First-principles data

With PBEsol, we obtain for CGe [P4̄m2] (remark: doubtful: it relaxed to a cell whose proportions differ from the given one's by over 8%) a density of states within about 0.2 eV of the Fermi level of 0.386 states/eV per atom.

With TPSS, we obtain for HfPtS₃Te [P3m1] (+4.5% uniaxial strain along [0001], other dimensions held) a median energy of the optical transitions of 2.826 eV.

With PBEsol, we obtain for Co₄Pd₃Pt [I4/mmm] a density of 12.23 g/cm³, a mean distance to the nearest neighbour of 2.611 Å, a lattice constant a of 3.725 Å, a lattice constant c of 14.67 Å and a mean distance from the Co site to its 12 nearest neighbours of 2.621 Å.

With r²SCAN-L, we obtain for Ti3B2O [C2/c] a theoretical band gap of 0.00 eV.

Calculations on wilkmanite (Ni₃Se₄) [C2/m] with PBEsol yield a density of states within about 0.2 eV of the Fermi level of 0.545 states/eV per atom.

With DD-RSH-CAM, we obtain for BaO₃Sn [R3̄] (at 10 GPa) a theoretical band gap of 6.06 eV. When BaO3Sn (perovskite, Pm-3m) at ambient pressure is measured, the band gap is 3.1 eV.

With M11-L, we obtain for Cu₂Pd₃Sr [P6/mmm] (on the lattice of SrPd3Au2) a theoretical band gap of 0.00 eV.

Calculations on Co₂MnPdPt₂ [P4mm] with rVV10 yield a lowest optical phonon at the zone centre (negative if imaginary) of 67.33 cm⁻¹.

With GLLB-SC, we obtain for Cl₂PtS [P1̄] (-1.2% biaxial strain in the (100) plane) a theoretical band gap of 3.04 eV.

Calculations on CTe₂ [Pnma] with DD-RSH-CAM yield a theoretical smallest direct gap of 2.263 eV.

With PET-MAD-S 1.6 (machine-learned potential), we obtain for SiU₃ [I4/mcm] a volume of 18.6 Å³ per atom. Experiment gives it a volume of 19.77 Å³/atom (diffraction).

With LDA, we obtain for CrNbTaTiW₄ [Cm] a density of states within about 0.4 eV of the Fermi level of 0.872 states/eV per atom.